DFT results

1. palladium arsenide Pd2As (space group P31m), neutral Pd-site vacancy (VPd) (11-fold site), calculated in a cell of 27 atoms: PBEsol density of states within about 0.4 eV of the Fermi level 0.498 states/eV per atom
2. Ga3AlAs4 (space group P3m1), (11-20) surface, 10.1 Å film: PBE0@PBE calculated band gap 2.52 eV [experiment: Ga0.75Al0.25As (alloy, F-43m): band gap = 1.81 eV (film, 300 K, direct, reflectivity)]
3. GeBi2Sb2Te7 (space group P3m1), Sn incorporated on the Sb sublattice (SnSb) (site 1 of 2), 1 in every 6 substituted: rVV10 lattice constant a 4.414 Å, lattice constant c 24.02 Å, mean distance from the doped site to its 6 nearest neighbours 3.191 Å, change in volume per atom -0.147 %
4. ordered Hf0.5Zr0.5S2 (space group P-3m1), P incorporated on the S sublattice (PS) (next to 3 Hf), biaxial ε∥ = +1.5% on (0001), doping level 1/16: PBE+D3(BJ) (remark: doubtful) net spin moment of the cell 0.307 μB, largest spin moment on one atom 0.054 μB
5. copper zirconium tungsten oxide Cu2ZrWO6 (space group R-3): PBEsol bulk modulus 221 GPa
6. monoclinic KO3Cl (space group P21/m), (010) surface, 8.4 Å film: SevenNet-l3i5 (machine-learned potential) surface energy 0.19 J/m²
7. B3 AlP, (110) slab, 11.7 Å thick film: PW91 ionization potential 5.61 eV
8. cobalt copper silicide CoCuSi2 (space group Pmn21), (100) slab, 10.2 Å thick film: PBE work function 4.72 eV
9. Ru-Co-Sn compound Ru2CoSn (space group Fm-3m), neutral Ru-on-Sn antisite defect (RuSn), calculated in a cell of 32 atoms: PBEsol mean outward shift of the defect site's first shell of neighbours -0.094 Å, largest shift of a host atom 0.341 Å
10. D024 HfPt3 (space group P63/mmc): r2SCAN+rVV10 density of states within about 0.4 eV of the Fermi level 0.185 states/eV per atom
11. lithium magnesium hydride LiMgH3 (space group R3c), (11-20) slab, 7.4 Å thick film: PBE ionization potential 5.36 eV
12. ordered Sc0.5Al0.5N (space group P4/mmm), (110) slab, 4.3 Å thick film: PBE surface energy 1.04 J/m²
13. W2Mo2Te3SSe4 (space group Pm): PBE+D3(BJ) energy of formation -0.49 eV per atom
14. Be2B, (111) film, about 11 Å thick, with Mn for the outermost Be: RPBE work function 3.11 eV
15. ordered Zr0.4Ti0.6N (space group C2/m), neutral Zr-on-Ti antisite defect (ZrTi) (site 1 of 2), calculated in a cell of 30 atoms: PBE density of states within about 0.4 eV of the Fermi level 0.398 states/eV per atom
16. NiAl5 (space group C2/m), Ge substituting for Al (site 1 of 3), under +4.5% of biaxial strain in the (001) plane ({111} on the underlying cubic axes), 20% Ge: r2SCAN density of states within about 0.4 eV of the Fermi level 0.402 states/eV per atom
17. Fe-Co-Pt-Ni compound FeCoPtNi (space group Cm): PBEsol energy of formation -0.06 eV per atom
18. ordered Mg0.5Zn0.5Te (space group P3m1), Cl incorporated on the Te sublattice (ClTe) (next to 3 Mg and 1 Zn), 1 in every 18 substituted: revPBE+D3(BJ) (remark: doubtful: it includes the strain energy of another functional's geometry) substitution energy 0.11 eV
19. cadmium arsenide CdAs (space group Pbca), (010) slab, 7.8 Å thick film: rev-vdW-DF2 ionization potential 4.75 eV
20. alpha-GeTe (space group R3m), (11-20) surface, 8.3 Å film: HSE06@PBE calculated band gap 0.88 eV [experiment: bulk GeTe (R3m): optical gap = 0.5 eV]
21. Ga2AsBi (space group P3m1): PET-OMat-S (machine-learned potential) shear modulus (Hill average) 18.38 GPa, Young's modulus (Hill average) 48.26 GPa, elastic constant C11 74.76 GPa, elastic constant C12 34.21 GPa, elastic constant C13 20.01 GPa, elastic constant C33 89.09 GPa
22. ordered NbAs0.5P0.5 (space group Imm2), (010) slab, 8.5 Å thick film: PBEsol density of states within about 0.2 eV of the Fermi level 0.721 states/eV per atom
23. ordered Sn0.5Ge0.25Si0.25 (space group R-3m): PBEsol density of states within about 0.4 eV of the Fermi level 0.151 states/eV per atom
24. ordered PbHf0.5Ti0.5O3 (space group P4mm), neutral Ti-site vacancy (VTi), supercell size: 40 atoms, reference: pure elements: PBEsol defect formation energy 12.38 eV
25. Ti-Al compound TiAl2, (001) slab, thickness t ≈ 12 Å: WC calculated band gap 0.00 eV
26. titanium nickel silicide Ti3NiSi4 (space group Pm): PET-OMat-S (machine-learned potential) volume 14.2 Å³ per atom
27. In2SeS (space group Pm), sheet, 2 layers: PBE+D3 ionization potential 5.93 eV
28. pyrite PdSe2, (100) slab, 9.5 Å thick film: PW91 density of states within about 0.2 eV of the Fermi level 0.409 states/eV per atom
29. Hf-Ti-Au-Zn compound Hf2Ti2AuZn (space group Cm): PW91 energy of formation -0.28 eV per atom
30. cesium tin chloride Cs2SnCl6 (space group Fm-3m), (111) slab, 11.5 Å thick film: HSEsol calculated band gap 4.06 eV [experiment: bulk Cs2SnCl6 (Fm-3m): optical gap = 4.89 eV (powder, diffuse reflectance)]
31. wurtzite CdSe, (10-10) slab, 14.9 Å thick film: WC surface energy 0.34 J/m²
32. HgZn2S2Se (space group Imm2): PBEsol lowest optical phonon at the zone centre (negative if imaginary) 37.92 cm⁻¹